Crystal, Symmetry, System, Functional, Remark, Atomic volume [Å3/atom], lab value
orthorhombic TiWMoCo, #44, -, PBEsol, -, 14.3, -
TiGaBr6, R-3, -, PBEsol, -, 25.9, -
rhombohedral HfTa3Nb3C7, #160, at 2.5 GPa, PBEsol, -, 11.1, -
tetragonal Ca2MgHg4Ga3, #115, -, PBEsol, -, 22.5, -
triclinic K3MnSi2O7, #2, -, PBE+U, -, 14.3, -
tetragonal LaSb2O4Cl, #123, -, MACE-MPA-0 (machine-learned potential), -, 17.0, -
monoclinic Bi4SeSTe4, #6, -, r2SCAN+D3(BJ), -, 32.8, -
AlB2-type MnB2, -, -, PBEsol, not the ground state, 7.3, volume 7.93 Å³/atom (diffraction)
monoclinic C22H17N, #5, at 4 GPa, r2SCAN+D3(BJ)-ATM, doubtful: the cell isn't fully relaxed, 7.9, "C22H17N (C2) at ambient pressure: volume 9.67 Å³/atom (133 K, diffraction)"
AuSn4InSb4, P2, at 1.5 GPa, PBEsol, -, 25.8, -
tetragonal Sc4Bi2SeS, #119, -, r2SCAN, -, 23.3, -
TiO, P-62m, +1.5% biaxial strain in the (0001) plane, PBEsol, -, 10.3, unstrained TiO (Fm-3m): volume 9.89 Å³/atom (diffraction)
trigonal CuAu2In2, #164, -, PET-OMat-S (machine-learned potential), -, 20.5, -
CO2-I, -, "ε_[110] = -1.5%, uniaxial", rev-vdW-DF2, -, 14.1, "unstrained CO2 (Pa-3): volume 14.82 Å³/atom (150 K, diffraction)"
In5As2P2Sb, P1, P1 order with 67% unlike pairs, MACE-MPA-0 (machine-learned potential), -, 29.4, -
trigonal Ti2Mo2SSe7, #156, -, GFN1-xTB (tight binding), doubtful: it relaxed to a cell whose proportions differ from the given one's by over 8%, 19.5, -
tetragonal V6Ga2C, #139, (100) plane strained biaxially by +1.5%, r2SCAN, -, 12.8, -
tetragonal Nb5W4Mo, #123, -, HSE06, -, 16.6, -
In5GaP5Sb, Pmm2, -, MACE-MPA-0 (machine-learned potential), -, 27.1, -
tetradymite (Bi2Te2S), -, -, HSE06+D3, -, 31.3, volume 32.29 Å³/atom (diffraction)
Ga7AlS8, P3m1, +2% biaxial strain in the (0001) plane, r2SCAN+D3(BJ), -, 22.2, -
trigonal InAl5As4P2, #156, -, PET-OMAD-S (machine-learned potential), -, 22.9, -
orthorhombic Co2Pt2NiAl5, #38, "ε_[010] = -1.2%, uniaxial", MACE-MPA-0 (machine-learned potential), -, 12.9, -
tetragonal Ta4Ru2NiAl9, #99, -, HSE06, -, 15.1, -